Simulation summary

## Cu2HgGeTe4 (Fmm2)
r2SCAN results
volume: 28.7 Å³/atom

## Co2 Fe1 Ni2 (I4mm)
PET-OMat-S (machine-learned potential) results
volume: 11.0 Å³/atom

## Ag2 Ga1 Ge1 Sr1 (I4mm)
PBEsol results
volume: 20.9 Å³/atom

## MgIn6Sn2 (P-3m1)
PBEsol results
volume: 25.4 Å³/atom

## I4 In2 Sr1 (C2/m)
PBEsol results
volume: 41.1 Å³/atom

## Ag3 Au2 In16 Ni3 (I222)
HSE06 results
volume: 20.8 Å³/atom

## Co1 Fe3 Mn1 Ni1 (P4mm)
PBEsol results
remark: doubtful
volume: 10.5 Å³/atom

## Ru1 Ti3 (Immm)
PBEsol results
volume: 15.2 Å³/atom

## Au1 Pd2 Sn4 (C2/m)
PET-OMat-S (machine-learned potential) results
volume: 22.8 Å³/atom

## Al1 O8 Sc1 Ta2 (Cmmm)
r2SCAN+rVV10 results
volume: 11.0 Å³/atom

## Hg1 Te3 Zn2 (Imm2)
PBEsol results
volume: 29.9 Å³/atom

## ScAg2Zn (Cmcm)
r2SCAN results
volume: 17.7 Å³/atom

## N5 Nb4 (I4/m)
r2SCAN results
volume: 11.3 Å³/atom
measured: volume = 11.28 Å³/atom (diffraction)

## CrMnRh6 (P4/mmm)
PET-OMat-S (machine-learned potential) results
volume: 13.6 Å³/atom

## Fe3 Ir1 (Pmmn)
PET-OMat-S (machine-learned potential) results
volume: 12.1 Å³/atom

## Ge1 O7 Si1 Y2 (P43)
SevenNet-0+D3(BJ) (machine-learned potential) results
volume: 12.8 Å³/atom

## CsSrBr3 (R-3)
PET-OMAD-S+D3(BJ) (machine-learned potential) results
volume: 39.0 Å³/atom

## Cr1 Ni3 Pt1 (C2/m)
r2SCAN results
volume: 11.6 Å³/atom

## Ag2 Ge1 Hg1 Se2 Te2 (Fmm2)
PBEsol results
volume: 28.5 Å³/atom

## As1 C1 Mo3 (Cmcm)
PET-OMat-S (machine-learned potential) results
volume: 13.8 Å³/atom

## Nb2 W1 (I4/mmm)
r2SCAN results
volume: 17.2 Å³/atom

## ordered Si0.5Ge0.5S2 (P21)
LDA results
volume: 21.9 Å³/atom

## Ag4 Pt5 (I4/mmm)
PBEsol results
volume: 15.6 Å³/atom

## ordered PbGe4Se1.5S0.5Te3 (Cm)
PET-OMAD-S (machine-learned potential) results
volume: 25.5 Å³/atom